Simulation summary

- Fr2WOCl5 [I4mm], +2% biaxial strain in the (001) plane: DFT (PBEsol) (remark: doubtful: the average over energy may be far from the value at the Fermi level itself, and can even change the other way) average DOS within approximately ±0.2 eV of the Fermi level 0.513 states/eV per atom
- NiAg2Sn2 [P-6m2], on the lattice of NiCu2Sn2: PBEsol+DMFT largest lasting magnetic moment of any d shell in the paramagnetic regime 0.013 Bohr magnetons, largest instantaneous d-shell magnetic moment 0.884 Bohr magnetons, quasiparticle mass renormalisation 1.054
- In2SnS [I-42d], biaxially strained by -0.75% in the (001) plane: HSE06 hybrid DFT E_strained − E_unstrained 0.756 meV per atom, mean in-plane stress σ∥ (positive = tensile) -0.492 GPa
- zinc-blende gallium arsenide [F-43m], biaxially strained by +1% in the (110) plane: GFN1-xTB (tight binding) average volume per atom 24.4 A^3/atom; vs experiment: unstrained GaAs (F-43m): volume 22.59 Å³/atom (diffraction)